Simulation summary

compound, symmetry, system, method, remark, result, measured
rhombohedral GaP, R-3m, ε_biax = -2.4% in the (10-10) plane, mBJ, doubtful, electron band mass 0.31 m₀, "GaP (F-43m): electron mass = 0.25 m_e (n-type, cyclotron mass, B along [100], pulsed-field cyclotron resonance)"
antifluorite Rh2P, -, -, DFT (PBEsol), -, compression modulus 248 GPa, -
cuprite Cu2O, -, -1.5% [111] uniaxial strain, rigid-ion Morse (force field), without LO-TO splitting, highest phonon wavenumber at q = 0 (without LO–TO splitting) 713 cm^-1, "unstrained Cu2O (cuprite, Pn-3m): highest zone-centre phonon = 605 cm⁻¹ (single crystal, infrared reflectance with Kramers-Kronig transformation)"
hexagonal Nb5TaC6, P-6m2, -, PET-OMAD-S (machine-learned potential), without LO-TO splitting, highest phonon wavenumber at q = 0 (without LO–TO splitting) 662 cm^-1, -
Mo2Te3S, -, 2D sheet, DFT-LDA, doubtful, electron affinity (EA) 3.8 eV, -
trigonal Ge5Si3, P3m1, pressure: 6 GPa, PET-MAD-S 1.6 (machine-learned potential), -, volume per atom 20 Å³ per atom, -
MgGeO2, P4/nmm, -, rVV10, -, electron band mass 0.43 m₀, -
TaPbS2, P63/mmc, -, DFT (PBE), -, E_form -0.9 eV atom⁻¹, -